DFT results

According to HSE, RbKLu2P2O (I4mm) has a volume per atom of 25.0 Å³/atom.

At the HSE level, InLaCa2Se4 (P2/m, monoclinic) shows a volume per atom of 28.6 Å³/atom.

According to GGA-PBEsol, Sr2ZnNBi (P2_1/m, monoclinic) has a volume per atom of 25.1 Å³/atom.

At the GGA-PBEsol level, cubic gallium(III) nitride shows a volume per atom of 11.4 Å³/atom. Measurements on GaN (P63mc) find a volume of 11.52 Å³/atom (diffraction).

According to GGA-PBEsol, InAl4N2P3 (R3m) has a volume per atom of 17.2 Å³/atom.

At the rVV10 level, Pt2ZrSe5Te (Cm, monoclinic) shows a volume per atom of 25.0 Å³/atom.

According to HSE, In3Al2PAs4 (Imm2) has a volume per atom of 25.5 Å³/atom.

At the MACE-MPA-0 (machine-learned potential) level, ordered Cd0.6Zn0.4Se0.2Te0.8 (I-4m2, tetragonal) shows a volume per atom of 32.4 Å³/atom.

According to r2SCAN+D3(BJ), PtNbS3Se (Pm, monoclinic) has a volume per atom of 19.4 Å³/atom.

According to GGA-PBEsol, Li3PSO3 (Cm, monoclinic) has a volume per atom of 11.8 Å³/atom.

According to GAM, CuBe3S4 (P-43m, cubic) has a volume per atom of 15.8 Å³/atom.

At the GGA-PBEsol level, RuCo2Nb3Si3 (Amm2, orthorhombic) shows a volume per atom of 13.6 Å³/atom.

At the PET-OMat-S (machine-learned potential) level, Sn2Zn2AgCu3S8 (P1, triclinic) shows a volume per atom of 21.2 Å³/atom.

According to r²SCAN, ordered LiAl0.5Ga0.5Se2 (C2, monoclinic) has a volume per atom of 23.2 Å³/atom.

According to PET-OMAD-S (machine-learned potential), Ag4Mg6Ba (P-6m2, hexagonal) has a volume per atom of 22.2 Å³/atom.

According to GGA-PBEsol, Ag4YLa5 (P4/mmm, tetragonal) has a volume per atom of 27.8 Å³/atom.